Relaxed structures from a DFT study of Rh on Y's site in YOF (R-3m)

They can include metastable forms and reference structures, such as a clean host or a free molecule. Learned potentials proposed many of the starting structures, and made any amorphous part.

A periodic cell (F22O22RhY21, atomic moments summing to 1.9 μB), relaxed in r2SCAN with forces of up to 0.11 eV/Å left:
66
Lattice="7.5924 -6.5752 0 -7.5924 -2.1917 6.2998 -1.8981 -7.6711 -6.2998" pbc="T T T"
F -0.046 -8.763 -5.593
Y 3.782 -13.152 -4.558
Y -1.889 -9.884 -4.554
Y 1.903 -9.867 -4.554
O 1.932 -14.221 -3.969
O 3.797 -11.014 -3.988
O -0.002 -10.939 -3.956
O 1.885 -7.652 -4.007
O -1.9 -7.669 -3.945
O -0.01 -13.165 -2.285
O 1.948 -9.867 -2.318
O 5.686 -9.806 -2.345
O -1.899 -9.766 -2.242
O -3.696 -6.637 -2.233
O -0.086 -6.644 -2.241
Rh -1.897 -7.674 -1.944
Y 5.688 -7.643 -1.764
Y 3.838 -10.96 -1.719
Y -3.822 -10.944 -1.722
Y 0.031 -10.939 -1.705
Y -5.68 -7.705 -1.709
Y 1.897 -7.694 -1.722
Y -0.03 -4.383 -1.71
F 1.93 -12.056 -0.738
F -5.709 -12.033 -0.676
F -1.911 -12.033 -0.728
F -7.573 -8.783 -0.676
F 3.807 -8.77 -0.673
F 1.866 -5.483 -0.744
F -0.011 -2.21 -0.687
F -4.044 -8.918 -0.592
F 0.254 -8.917 -0.582
F -1.886 -5.175 -0.584
F -1.893 -7.668 0.332
F -1.885 -14.27 0.68
F -0.011 -11.074 0.708
F -3.789 -11.041 0.74
F -5.753 -7.612 0.717
F 1.967 -7.595 0.721
F 5.73 -7.649 0.693
F -3.859 -4.363 0.738
F 0.085 -4.358 0.738
F 3.755 -4.382 0.688
Y -1.898 -12.061 1.733
Y -7.577 -8.758 1.743
Y -3.797 -8.766 1.687
Y -0.013 -8.751 1.676
Y 3.784 -8.764 1.731
Y -5.706 -5.479 1.748
Y -1.904 -5.468 1.697
Y 1.902 -5.474 1.765
O -1.896 -9.815 2.236
O 1.854 -9.848 2.27
O -7.605 -6.616 2.348
O -3.766 -6.6 2.259
O -0.038 -6.585 2.264
O -1.877 -3.281 2.298
O -3.797 -8.772 3.999
O -0.014 -8.752 4.01
O -5.688 -5.475 3.993
O -1.916 -5.472 4.004
O -3.833 -2.215 3.962
Y -3.798 -6.581 4.544
Y -0.019 -6.567 4.549
Y -5.719 -3.283 4.544
F -1.917 -7.653 5.632

A periodic cell (F22O22RhY21, charge +2), relaxed in r2SCAN with forces of up to 0.29 eV/Å left:
66
Lattice="7.5924 -6.5752 0 -7.5924 -2.1917 6.2998 -1.8981 -7.6711 -6.2998" pbc="T T T"
F -0.04 -8.792 -5.59
Y 3.761 -13.143 -4.653
Y -1.891 -9.884 -4.618
Y 1.876 -9.87 -4.529
O -1.913 -7.644 -3.982
O 1.834 -7.623 -3.959
O 1.985 -14.177 -3.904
O 3.789 -11.082 -3.939
O -0.058 -10.92 -3.869
O 5.692 -9.774 -2.364
O -0.006 -13.194 -2.252
O 1.981 -9.864 -2.315
O -1.9 -9.501 -2.194
O -3.484 -6.755 -2.158
O -0.291 -6.778 -2.179
Rh -1.89 -7.674 -2.007
Y 5.702 -7.619 -1.785
Y -3.903 -10.994 -1.681
Y 0.121 -10.987 -1.655
Y 3.871 -10.896 -1.696
Y -5.728 -7.756 -1.675
Y 1.955 -7.725 -1.683
Y -0.026 -4.308 -1.684
F 1.772 -5.538 -0.88
F 2.033 -12.099 -0.843
F -1.924 -11.886 -0.846
F -5.713 -12.023 -0.668
F -7.567 -8.808 -0.659
F 3.811 -8.787 -0.675
F -0.025 -2.195 -0.69
F -4.089 -8.973 -0.567
F 0.312 -8.966 -0.551
F -1.868 -5.132 -0.585
F -1.894 -7.66 0.18
F -1.877 -14.188 0.621
F 0.024 -11.212 0.684
F 5.712 -7.663 0.68
F -5.769 -7.587 0.695
F 2.026 -7.546 0.734
F 3.676 -4.385 0.675
F 0.131 -4.336 0.718
F -3.81 -11.093 0.795
F -3.842 -4.355 0.761
Y -1.895 -12.068 1.735
Y -7.573 -8.754 1.664
Y -3.806 -8.782 1.7
Y 3.8 -8.753 1.745
Y 0 -8.731 1.684
Y -1.912 -5.461 1.709
Y -5.689 -5.489 1.77
Y 1.895 -5.465 1.809
O -1.876 -9.803 2.197
O -0.048 -6.564 2.25
O 1.846 -9.841 2.253
O -3.762 -6.621 2.251
O -7.601 -6.689 2.415
O -1.823 -3.263 2.358
O -3.787 -8.795 4.007
O -0.016 -8.723 4.013
O -5.693 -5.451 3.995
O -1.954 -5.485 4.015
O -3.856 -2.222 3.953
Y -3.83 -6.597 4.538
Y -0.047 -6.547 4.537
Y -5.734 -3.276 4.528
F -1.936 -7.642 5.645

A periodic cell (F22O22RhY21, charge +4), relaxed in r2SCAN with forces of up to 0.17 eV/Å left:
66
Lattice="7.5924 -6.5752 0 -7.5924 -2.1917 6.2998 -1.8981 -7.6711 -6.2998" pbc="T T T"
F -0.254 -8.641 -5.377
Y 3.612 -13.037 -4.831
Y 1.844 -9.825 -4.509
O 1.839 -7.595 -3.972
O 1.966 -14.155 -3.927
O 3.753 -11.056 -3.922
O -0.061 -10.958 -3.926
O -2.107 -7.563 -3.692
O -2.957 -7.098 -2.624
O 5.71 -9.769 -2.351
O -0.037 -13.21 -2.277
O 1.936 -9.821 -2.254
O -1.783 -9.647 -2.151
O -0.158 -6.778 -2.175
Y 5.715 -7.607 -1.792
Y 0.138 -11.068 -1.696
Y 3.878 -10.782 -1.681
Y -5.81 -7.805 -1.698
Y 2.009 -7.672 -1.683
Y -0.051 -4.309 -1.691
Y -3.924 -10.977 -1.635
Rh -1.544 -7.889 -1.619
F 2.244 -12.238 -1.057
F -1.921 -11.963 -0.75
F 1.786 -5.51 -0.773
F -7.59 -8.819 -0.663
F -3.951 -8.795 -0.666
F 0.076 -8.813 -0.674
F 3.873 -8.709 -0.654
F -1.957 -5.361 -0.696
F 0 -2.203 -0.673
F -5.831 -11.947 -0.585
F -1.842 -7.712 0.35
F 0.126 -11.133 0.618
F 3.678 -4.351 0.635
F -1.925 -14.302 0.679
F -5.789 -7.576 0.667
F 1.957 -7.63 0.723
F 5.8 -7.58 0.714
F -0.008 -4.361 0.702
F -3.837 -4.322 0.714
F -3.836 -11.036 0.763
Y -7.539 -8.679 1.646
Y -1.899 -12.05 1.714
Y -3.813 -8.781 1.697
Y 0.038 -8.76 1.745
Y 1.844 -5.488 1.749
Y -1.935 -5.428 1.729
Y -0.04 -2.288 1.668
Y 3.798 -8.748 1.761
Y -5.673 -5.475 1.771
O -1.87 -9.822 2.19
O -3.765 -6.605 2.224
O 1.88 -9.854 2.293
O -0.083 -6.567 2.253
O -7.62 -6.645 2.391
O -1.85 -3.236 2.386
O -3.786 -8.768 3.977
O -0.01 -8.725 4.006
O -5.718 -5.477 3.984
O -1.99 -5.433 4.029
O -3.851 -2.234 3.973
Y -3.854 -6.574 4.514
Y -0.074 -6.537 4.532
Y -5.748 -3.293 4.542
F -1.966 -7.622 5.547

A periodic cell (F22O22RhY21, charge +4, atomic moments summing to 1.9 μB), relaxed in r2SCAN with forces of up to 0.24 eV/Å left:
66
Lattice="7.5924 -6.5752 0 -7.5924 -2.1917 6.2998 -1.8981 -7.6711 -6.2998" pbc="T T T"
F -0.218 -8.661 -5.399
Y 3.616 -13.041 -4.822
Y 1.839 -9.824 -4.499
O 1.834 -7.576 -3.971
O 1.977 -14.156 -3.914
O 3.758 -11.068 -3.907
O -0.07 -10.956 -3.914
O -1.958 -7.65 -3.776
O -2.772 -7.193 -2.699
O 5.702 -9.739 -2.354
O -0.054 -13.223 -2.279
O 1.929 -9.795 -2.263
O -0.164 -6.646 -2.071
O -1.916 -9.727 -2.047
Y 0.14 -11.096 -1.701
Y 3.863 -10.75 -1.673
Rh -1.407 -7.978 -1.673
Y -5.825 -7.816 -1.692
Y 2.017 -7.637 -1.694
Y -0.067 -4.301 -1.689
Y -3.935 -10.979 -1.634
F 2.236 -12.239 -1.115
F 1.826 -5.494 -0.754
F -1.925 -12.012 -0.721
F 0.143 -8.866 -0.676
F -7.593 -8.816 -0.654
F 3.861 -8.683 -0.657
F -0.008 -2.203 -0.662
F -5.827 -11.966 -0.586
F -4.045 -8.817 -0.623
F -1.991 -5.242 -0.644
F -1.802 -7.726 0.257
F 0.124 -11.14 0.604
F -1.933 -14.323 0.689
F 1.952 -7.619 0.729
F 5.8 -7.574 0.723
F -5.817 -7.538 0.66
F 0.016 -4.368 0.705
F -3.9 -4.299 0.718
F 3.693 -4.348 0.658
F -3.847 -11.045 0.778
Y -7.531 -8.668 1.628
Y -0.035 -2.31 1.64
Y -1.908 -12.057 1.717
Y -3.814 -8.772 1.685
Y -1.948 -5.42 1.719
Y 0.031 -8.747 1.752
Y 3.789 -8.74 1.767
Y -5.692 -5.465 1.784
Y 1.851 -5.492 1.756
O -1.874 -9.809 2.177
O -3.773 -6.599 2.212
O 1.859 -9.845 2.303
O -0.095 -6.561 2.25
O -7.636 -6.638 2.386
O -1.865 -3.241 2.36
O -3.781 -8.754 3.969
O -0.016 -8.718 4.011
O -5.726 -5.469 3.989
O -1.998 -5.433 4.024
O -3.869 -2.245 3.974
Y -1.88 -9.785 4.499
Y -3.859 -6.563 4.508
Y -0.095 -6.533 4.529
Y -5.755 -3.295 4.552
F -1.981 -7.616 5.565

A periodic cell (F22O22RhY21, charge -2), relaxed in r2SCAN with forces of up to 0.10 eV/Å left:
66
Lattice="7.5924 -6.5752 0 -7.5924 -2.1917 6.2998 -1.8981 -7.6711 -6.2998" pbc="T T T"
F 0.011 -8.789 -5.641
Y 3.772 -13.144 -4.495
Y -1.888 -9.869 -4.55
Y 1.893 -9.847 -4.542
O -1.915 -7.662 -4.089
O 0.034 -10.996 -4.022
O 3.807 -10.927 -4.024
O -0.004 -13.153 -2.279
O -1.957 -10.003 -2.313
O 1.938 -9.87 -2.281
O 5.676 -9.818 -2.303
Rh -1.037 -8.171 -2.332
O -4.028 -6.458 -2.346
O 0.087 -6.455 -2.309
Y 0.008 -10.942 -1.755
Y 1.882 -7.672 -1.771
Y 3.809 -10.998 -1.722
Y -3.838 -10.928 -1.734
Y -5.676 -7.668 -1.724
Y 5.658 -7.648 -1.727
Y -0.061 -4.366 -1.712
F -5.712 -12.053 -0.683
F -1.903 -12.078 -0.679
F -7.619 -8.779 -0.672
F 3.786 -8.735 -0.675
F 1.917 -5.458 -0.659
F -0.037 -2.164 -0.669
F 1.823 -12.014 -0.617
F -3.993 -8.853 -0.615
F 0.008 -8.779 -0.623
F -1.913 -5.268 -0.591
F -1.909 -14.245 0.683
F -3.783 -10.996 0.677
F -0.055 -10.928 0.699
F 1.859 -7.671 0.668
F 5.673 -7.656 0.683
F -5.756 -7.619 0.711
F -3.881 -4.362 0.71
F 0.04 -4.36 0.713
F 3.814 -4.379 0.696
F -1.919 -7.636 0.853
Y -1.922 -12.038 1.731
Y -7.59 -8.768 1.747
Y 3.762 -8.775 1.722
Y -3.783 -8.724 1.683
Y -0.063 -8.727 1.739
Y -1.925 -5.485 1.708
Y 1.899 -5.489 1.741
Y -5.749 -5.457 1.751
O -5.649 -9.849 2.247
O -1.929 -9.856 2.304
O 1.835 -9.842 2.297
O 3.755 -6.615 2.264
O -7.632 -6.542 2.296
O -3.855 -6.534 2.308
O 0.003 -6.542 2.315
O -1.94 -3.285 2.262
O -3.81 -8.74 4
O -0.036 -8.744 4.017
O -5.734 -5.455 4.035
O -1.923 -5.473 4.008
O -3.849 -2.213 3.978
Y -3.824 -6.559 4.568
Y -0.02 -6.546 4.578
Y -5.73 -3.271 4.564
F -1.92 -7.651 5.609

A periodic cell (F22O22RhY21, charge -4), relaxed in r2SCAN with forces of up to 0.16 eV/Å left:
66
Lattice="7.5924 -6.5752 0 -7.5924 -2.1917 6.2998 -1.8981 -7.6711 -6.2998" pbc="T T T"
F 0.108 -8.835 -5.691
O -2.014 -7.61 -4.675
Y 1.909 -9.855 -4.571
Y 3.744 -13.156 -4.55
Y -1.843 -9.769 -4.51
Y -0.051 -6.663 -4.471
O 3.856 -10.982 -4.053
O 0.044 -10.984 -4.045
O 2.033 -9.968 -2.417
O -3.956 -6.518 -2.35
O 0.002 -13.141 -2.265
O -1.977 -9.972 -2.315
O 5.68 -9.815 -2.293
Rh -0.947 -8.195 -2.246
O 0.138 -6.444 -2.236
Y 3.827 -11.038 -1.751
Y -3.817 -10.927 -1.756
Y 0.031 -10.806 -1.741
Y 1.803 -7.813 -1.741
Y -5.671 -7.655 -1.718
Y 5.653 -7.651 -1.726
Y -0.027 -4.376 -1.683
F -1.948 -12.014 -0.751
F -5.666 -12.077 -0.726
F -7.603 -8.792 -0.69
F 3.716 -8.827 -0.708
F -0.032 -2.152 -0.664
F 1.873 -12.029 -0.628
F -4.017 -8.869 -0.588
F -1.905 -5.268 -0.583
F 1.928 -5.344 -0.632
F 0.945 -9.339 -0.219
F -1.817 -14.067 0.596
F 5.474 -7.714 0.589
F -3.767 -11.011 0.688
F -5.77 -7.617 0.73
F 1.942 -7.488 0.722
F -3.872 -4.388 0.743
F 0.016 -4.355 0.748
F 3.829 -4.378 0.683
F -0.119 -11.129 0.756
F -1.89 -7.647 0.823
Y -1.907 -12.063 1.748
Y 3.735 -8.773 1.713
Y -3.793 -8.743 1.708
Y -0.043 -8.729 1.719
Y -5.773 -5.476 1.749
Y -1.916 -5.471 1.711
Y 1.899 -5.453 1.776
O -5.617 -9.867 2.237
O 1.827 -9.852 2.323
O -1.915 -9.847 2.295
O -3.852 -6.553 2.301
O 3.762 -6.606 2.312
O 0.002 -6.546 2.312
O -1.952 -3.267 2.264
O -7.627 -6.584 2.373
O -3.803 -8.747 4.021
O -0.036 -8.739 4.008
O -1.917 -5.483 3.981
O -5.716 -5.44 4.023
O -3.853 -2.207 3.976
Y -3.825 -6.575 4.553
Y 0.008 -6.524 4.588
Y -5.732 -3.258 4.57
F -1.904 -7.624 5.6

A periodic cell (F22O22RhY21, charge -3, atomic moments summing to 1 μB), relaxed in r2SCAN with forces of up to 0.11 eV/Å left:
66
Lattice="7.5924 -6.5752 0 -7.5924 -2.1917 6.2998 -1.8981 -7.6711 -6.2998" pbc="T T T"
F 0.126 -8.836 -5.681
Y 1.961 -9.873 -4.582
Y -1.901 -9.839 -4.551
Y 3.83 -13.2 -4.52
O -1.801 -7.641 -4.394
O 3.855 -10.972 -4.007
O 0.074 -10.949 -4.024
O 1.956 -7.692 -4.039
Rh -2.735 -8.163 -2.378
O 0.208 -6.46 -2.355
O 0.02 -13.149 -2.28
O -1.821 -10.047 -2.338
O 1.948 -9.857 -2.336
O 5.7 -9.814 -2.299
O -3.934 -6.447 -2.276
Y -3.78 -10.895 -1.787
Y -5.636 -7.715 -1.754
Y 0.053 -10.94 -1.739
Y 3.831 -10.95 -1.724
Y 1.868 -7.665 -1.736
Y 5.704 -7.654 -1.729
Y -0.016 -4.42 -1.719
F -5.621 -12.069 -0.719
F -1.899 -12.05 -0.704
F -7.573 -8.782 -0.691
F 3.777 -8.782 -0.684
F -0.014 -2.155 -0.675
F 1.87 -11.994 -0.637
F 0.183 -8.861 -0.621
F 1.958 -5.431 -0.63
F -1.886 -5.269 -0.601
F -4.121 -8.952 -0.448
F -1.833 -14.146 0.638
F 5.616 -7.698 0.627
F -3.734 -11.037 0.716
F -0.046 -10.98 0.702
F -5.755 -7.574 0.726
F 1.922 -7.632 0.689
F -3.858 -4.382 0.716
F 0.066 -4.357 0.705
F 3.854 -4.372 0.683
F -1.921 -7.668 0.818
Y -1.892 -12.047 1.731
Y 3.807 -8.756 1.739
Y -0.027 -8.73 1.68
Y -5.72 -5.454 1.748
Y -1.9 -5.508 1.697
Y 1.921 -5.452 1.746
Y -7.541 -8.734 1.767
Y -3.769 -8.745 1.758
O -1.925 -3.342 2.229
O -1.898 -9.849 2.307
O 1.846 -9.847 2.271
O -3.83 -6.555 2.319
O 0.033 -6.554 2.282
O 3.754 -6.574 2.264
O -7.608 -6.518 2.315
O -3.778 -8.749 4.046
O -0.009 -8.739 4
O -5.695 -5.457 4.036
O -1.879 -5.5 3.984
O -3.871 -2.246 3.963
Y -3.783 -6.55 4.576
Y 0.018 -6.542 4.568
Y -5.723 -3.275 4.564
F -1.861 -7.651 5.635

A periodic cell (F22O22RhY21, charge -1, atomic moments summing to 1 μB), relaxed in r2SCAN with forces of up to 0.17 eV/Å left:
66
Lattice="7.5924 -6.5752 0 -7.5924 -2.1917 6.2998 -1.8981 -7.6711 -6.2998" pbc="T T T"
F -0.009 -8.78 -5.623
Y -1.91 -9.886 -4.6
Y 3.755 -13.132 -4.509
Y 1.898 -9.85 -4.547
O -1.917 -7.654 -4.072
O 0.012 -10.967 -3.993
O 3.798 -10.922 -4.024
O 1.909 -7.658 -4.027
O -4.009 -6.463 -2.352
O 0.005 -13.155 -2.276
O -1.911 -9.917 -2.321
O 1.913 -9.857 -2.268
O 5.686 -9.829 -2.307
O 0.039 -6.542 -2.321
Rh -1.18 -8.09 -2.245
Y 0.038 -10.992 -1.725
Y 3.814 -11.001 -1.722
Y -3.838 -10.929 -1.731
Y -5.661 -7.676 -1.733
Y 1.94 -7.673 -1.742
Y 5.67 -7.649 -1.733
Y -0.059 -4.373 -1.719
F -5.709 -12.039 -0.681
F -1.901 -12.046 -0.705
F -7.609 -8.78 -0.677
F 3.795 -8.736 -0.678
F 1.892 -5.482 -0.689
F -0.033 -2.183 -0.68
F 1.838 -12.02 -0.619
F -3.97 -8.854 -0.622
F -0.036 -8.764 -0.62
F -1.901 -5.285 -0.601
F -1.907 -14.238 0.673
F -3.788 -10.99 0.682
F -0.044 -10.941 0.701
F 1.861 -7.679 0.664
F 5.69 -7.657 0.681
F -5.745 -7.628 0.703
F -3.863 -4.361 0.712
F 0.049 -4.359 0.702
F 3.784 -4.373 0.696
F -1.924 -7.639 0.859
Y -1.921 -12.038 1.733
Y 3.769 -8.777 1.724
Y -7.581 -8.742 1.691
Y -3.784 -8.728 1.686
Y -0.059 -8.729 1.744
Y -1.926 -5.491 1.711
Y 1.894 -5.484 1.743
Y -5.737 -5.459 1.755
O -1.926 -9.861 2.303
O 1.845 -9.846 2.298
O -7.623 -6.57 2.303
O 3.754 -6.613 2.258
O -3.853 -6.539 2.313
O 0.005 -6.539 2.314
O -1.91 -3.279 2.275
O -3.806 -8.747 4.003
O -0.032 -8.744 4.021
O -5.737 -5.461 4.037
O -1.925 -5.463 4.012
O -3.834 -2.218 3.977
Y -3.821 -6.556 4.567
Y -0.025 -6.548 4.572
Y -5.724 -3.273 4.555
F -1.928 -7.647 5.609

A periodic cell (F22O22RhY21, charge +1, atomic moments summing to 1 μB), relaxed in r2SCAN with forces of up to 0.12 eV/Å left:
66
Lattice="7.5924 -6.5752 0 -7.5924 -2.1917 6.2998 -1.8981 -7.6711 -6.2998" pbc="T T T"
F -0.051 -8.769 -5.581
Y 3.746 -13.146 -4.6
Y 1.896 -9.867 -4.55
Y -1.893 -9.839 -4.578
O 1.923 -14.203 -3.966
O 3.795 -11.055 -3.955
O -1.92 -7.576 -3.961
O 1.898 -7.647 -4.009
O -0.056 -10.926 -3.919
O -0.006 -13.169 -2.271
O 1.966 -9.876 -2.336
O 5.693 -9.813 -2.33
O -1.855 -9.479 -2.23
O -0.11 -6.833 -2.213
O -3.698 -6.74 -2.191
Rh -1.908 -7.576 -1.969
Y 5.695 -7.639 -1.765
Y 3.838 -10.955 -1.711
Y -3.873 -10.949 -1.7
Y 0.068 -10.938 -1.685
Y -5.716 -7.723 -1.698
Y 1.934 -7.726 -1.703
Y -0.011 -4.357 -1.689
F -1.919 -11.89 -0.853
F 1.819 -5.503 -0.775
F -5.71 -12.003 -0.677
F 1.954 -12.037 -0.747
F -7.58 -8.801 -0.661
F 3.812 -8.798 -0.673
F -1.872 -5.322 -0.696
F -0.009 -2.208 -0.688
F -4.086 -8.971 -0.564
F 0.336 -8.992 -0.527
F -1.893 -7.69 0.279
F -1.871 -14.172 0.624
F -0.018 -11.171 0.719
F 5.725 -7.654 0.69
F -5.759 -7.593 0.699
F 1.987 -7.579 0.727
F -3.79 -4.368 0.739
F 3.714 -4.362 0.68
F 0.041 -4.346 0.719
F -3.775 -11.097 0.762
Y -7.553 -8.769 1.706
Y -3.784 -8.772 1.689
Y 3.787 -8.752 1.734
Y -0.01 -8.746 1.686
Y -1.901 -5.462 1.707
Y -1.894 -12.077 1.752
Y -5.696 -5.493 1.752
Y 1.881 -5.466 1.773
O -1.885 -9.822 2.239
O 1.856 -9.857 2.255
O -3.76 -6.607 2.256
O -0.044 -6.575 2.258
O -7.593 -6.677 2.409
O -1.831 -3.253 2.352
O -3.854 -2.21 3.948
O -3.788 -8.779 4.014
O -0.013 -8.737 4.015
O -5.69 -5.467 3.996
O -1.939 -5.473 4.006
Y -3.811 -6.588 4.541
Y -0.028 -6.548 4.547
Y -5.726 -3.281 4.534
F -1.924 -7.643 5.647

A periodic cell (F22O22RhY21, charge +3, atomic moments summing to 0.9 μB), relaxed in r2SCAN with forces of up to 0.16 eV/Å left:
66
Lattice="7.5924 -6.5752 0 -7.5924 -2.1917 6.2998 -1.8981 -7.6711 -6.2998" pbc="T T T"
F -0.06 -8.776 -5.572
Y 3.729 -13.12 -4.758
Y -1.896 -9.877 -4.636
Y 1.86 -9.872 -4.515
O -1.957 -7.594 -3.952
O 2.03 -14.157 -3.874
O 3.801 -11.129 -3.906
O -0.071 -10.91 -3.853
O 1.803 -7.624 -3.938
O 5.695 -9.759 -2.365
O -0.01 -13.201 -2.254
O 1.997 -9.866 -2.313
O -1.851 -9.438 -2.2
O -0.304 -6.852 -2.142
Rh -1.913 -7.636 -1.996
O -3.464 -6.796 -1.99
Y -3.934 -11.013 -1.659
Y 3.879 -10.85 -1.676
Y -5.772 -7.781 -1.66
Y 1.983 -7.736 -1.661
Y -0.019 -4.274 -1.683
Y 0.152 -11.007 -1.64
F -1.927 -11.841 -0.868
F 1.737 -5.553 -0.894
F 2.068 -12.121 -0.846
F -5.738 -12.031 -0.658
F -7.589 -8.813 -0.662
F 3.824 -8.769 -0.667
F -0.016 -2.185 -0.696
F -4.084 -8.99 -0.564
F -1.852 -5.159 -0.607
F 0.359 -8.994 -0.532
F -1.854 -7.69 0.091
F -1.894 -14.178 0.591
F 0.031 -11.246 0.685
F 5.728 -7.65 0.665
F -5.78 -7.604 0.695
F 3.668 -4.393 0.663
F 0.124 -4.317 0.722
F -3.828 -11.121 0.819
F 2.055 -7.529 0.756
F -3.817 -4.338 0.758
Y -7.575 -8.749 1.63
Y -1.892 -12.075 1.735
Y -3.827 -8.802 1.71
Y 0.015 -8.736 1.686
Y -1.907 -5.431 1.717
Y 3.809 -8.746 1.757
Y -5.679 -5.493 1.757
Y 1.887 -5.458 1.812
O -1.876 -9.799 2.178
O 1.857 -9.85 2.245
O -3.75 -6.629 2.222
O -0.054 -6.557 2.232
O -7.614 -6.718 2.429
O -1.811 -3.237 2.384
O -3.791 -8.797 3.999
O -0.01 -8.717 4
O -5.694 -5.455 3.977
O -1.969 -5.48 4.008
O -3.87 -2.226 3.96
Y -1.883 -9.801 4.492
Y -3.842 -6.599 4.511
Y -0.055 -6.541 4.515
Y -5.741 -3.284 4.519
F -1.949 -7.635 5.599

A periodic cell (F22O22RhY21, charge +1, atomic moments summing to 1 μB), relaxed in r2SCAN with forces of up to 0.13 eV/Å left:
66
Lattice="7.5924 -6.5752 0 -7.5924 -2.1917 6.2998 -1.8981 -7.6711 -6.2998" pbc="T T T"
F -0.06 -8.781 -5.59
Y 3.769 -13.142 -4.603
Y -1.873 -9.927 -4.575
Y 1.888 -9.873 -4.556
O 3.78 -10.999 -4.034
O 1.837 -7.642 -3.959
O 1.976 -14.208 -3.912
O 0.012 -10.967 -3.943
O -1.987 -7.737 -3.935
O 5.694 -9.806 -2.372
O -0.002 -13.187 -2.261
O -5.717 -9.895 -2.302
O 1.963 -9.887 -2.327
O -1.757 -9.722 -2.212
O -0.353 -6.819 -2.232
O -3.558 -6.554 -2.217
Rh -2.004 -7.756 -1.946
Y 5.694 -7.652 -1.761
Y -3.825 -10.99 -1.713
Y 0.085 -10.968 -1.685
Y 3.861 -10.926 -1.717
Y -5.692 -7.71 -1.691
Y 1.909 -7.744 -1.699
Y -0.049 -4.367 -1.703
F 1.754 -5.573 -0.878
F -3.82 -8.803 -0.809
F 1.981 -12.089 -0.741
F -5.7 -12.048 -0.666
F -1.93 -12.022 -0.729
F -7.57 -8.793 -0.661
F 3.795 -8.786 -0.683
F -0.023 -2.246 -0.683
F -1.872 -5.116 -0.555
F 0.335 -8.961 -0.524
F -1.877 -7.649 0.353
F 3.694 -4.438 0.641
F -1.884 -14.289 0.683
F 0.008 -11.151 0.714
F -3.826 -10.951 0.71
F -5.694 -7.69 0.681
F 5.703 -7.681 0.673
F 2.027 -7.572 0.745
F 0.125 -4.387 0.736
F -3.843 -4.36 0.766
Y -1.895 -12.066 1.717
Y -7.618 -8.802 1.719
Y -3.798 -8.775 1.705
Y -0.002 -8.758 1.702
Y -1.899 -5.5 1.702
Y 3.809 -8.771 1.755
Y -5.69 -5.5 1.759
Y 1.905 -5.493 1.797
O -1.886 -9.826 2.223
O 1.867 -9.855 2.282
O -3.771 -6.615 2.261
O -0.028 -6.596 2.283
O -1.835 -3.287 2.34
O -7.586 -6.694 2.373
O -3.791 -8.799 3.989
O -0.012 -8.765 4.031
O -5.698 -5.476 4.003
O -1.93 -5.496 4.013
Y -3.819 -6.601 4.54
Y -5.717 -3.296 4.545
Y -0.026 -6.582 4.556
F -1.924 -7.661 5.637

A periodic cell (F22O22RhY21, charge +1, atomic moments summing to 1 μB), relaxed in r2SCAN with forces of up to 0.13 eV/Å left:
66
Lattice="7.5924 -6.5752 0 -7.5924 -2.1917 6.2998 -1.8981 -7.6711 -6.2998" pbc="T T T"
F -0.041 -8.779 -5.602
Y 3.792 -13.145 -4.604
Y -1.886 -9.918 -4.584
Y 1.886 -9.864 -4.545
O 3.777 -11.026 -3.996
O -1.918 -7.724 -3.96
O 1.83 -7.619 -3.957
O 1.986 -14.185 -3.905
O -0.003 -10.945 -3.927
O 5.684 -9.783 -2.377
O -0.013 -13.181 -2.266
O 1.956 -9.86 -2.314
O -1.865 -9.732 -2.211
O -0.337 -6.664 -2.214
O -3.469 -6.604 -2.203
Rh -1.918 -7.741 -1.977
Y 5.694 -7.634 -1.77
Y -3.841 -10.976 -1.707
Y 0.068 -10.962 -1.69
Y 3.86 -10.917 -1.715
Y -5.702 -7.723 -1.682
Y 1.925 -7.712 -1.7
Y -0.05 -4.344 -1.707
F 1.783 -5.54 -0.85
F 1.997 -12.097 -0.812
F -5.699 -12.034 -0.671
F -1.93 -12.012 -0.726
F -7.563 -8.786 -0.665
F 3.801 -8.772 -0.684
F -0.028 -2.216 -0.686
F -3.997 -8.89 -0.634
F 0.261 -8.896 -0.587
F -1.881 -5.051 -0.535
F -1.894 -7.639 0.282
F -1.884 -14.268 0.674
F 0.023 -11.113 0.681
F 5.707 -7.666 0.684
F -5.746 -7.618 0.705
F 2.016 -7.571 0.737
F 0.136 -4.366 0.734
F 3.702 -4.409 0.66
F -3.819 -11.013 0.762
F -3.878 -4.352 0.753
Y -1.901 -12.054 1.715
Y -7.605 -8.76 1.707
Y -3.804 -8.766 1.692
Y 3.802 -8.763 1.748
Y -0.003 -8.742 1.684
Y -1.908 -5.483 1.7
Y -5.696 -5.48 1.76
Y 1.908 -5.477 1.792
O -1.884 -9.803 2.21
O 1.853 -9.839 2.276
O -3.77 -6.607 2.259
O -0.037 -6.582 2.265
O -1.856 -3.287 2.324
O -7.598 -6.642 2.361
O -3.791 -8.784 3.998
O -0.014 -8.745 4.02
O -5.694 -5.464 3.996
O -1.93 -5.485 4.012
O -3.832 -2.216 3.972
Y -3.817 -6.587 4.545
Y -0.033 -6.566 4.547
Y -5.722 -3.286 4.545
F -1.925 -7.651 5.645
